Q: What does AK13 give for wurtz-stannite Ag₂CdSiS₄?
A: The computed largest energy gap near the Fermi level is 2.522 eV and the computed E_LUMO − E_HOMO is 2.522 eV.
In the lab, it shows a band gap of 2.56 eV (powder, diffuse reflectance).

Q: What does HISS give for the point defect V_Pd (q = 0) in YPd₂Zn₄ [P4₂/mnm] (28 atoms per supercell)?
A: The electronic DOS in a window of about ±0.4 eV centered on the Fermi energy is 0.304 states/eV per atom.

Q: What does DFT-HSE06 give for Te substituting for Pt in PtN2 [Pa-3] (1 in 8)?
A: The computed largest energy gap near the Fermi level is 0.864 eV and the computed E_LUMO − E_HOMO is 0.584 eV.

Q: What does r2SCAN+rVV10 give for FeCo₅Ni₁₂ [Cmmm]?
A: The electronic DOS in a window of about ±0.4 eV centered on the Fermi energy is 0.878 states/eV per atom, the spin polarization P close to the Fermi level is -67.96 % and the highest spin moment of any atom is 3.056 μB.

Q: What does DFT-r2SCAN give for Fe₂TlS₂ [I4/mmm]?
A: The formation energy from the elements is -0.28 eV per atom.

Q: What does SevenNet-0 (machine-learned potential) give for the point defect S_B in YRh₄B₄ [P4₂/nmc] (1 out of 16)?
A: The substitutional energy is 0.60 eV.

Q: What does MS0 give for ZrN [P-62m]?
A: The V/N is 13.2 Å^3/atom.
Experimentally, ZrN (Fm-3m) has a volume of 11.99 Å³/atom (diffraction).

Task: estimate the DFT-r2SCAN result for a neutral Cd-on-Hg antisite in Cd3HgS3Se [Amm2] (32-atom cell).
Answer: computed largest energy gap near the Fermi level 0.920 eV and computed E_LUMO − E_HOMO 0.920 eV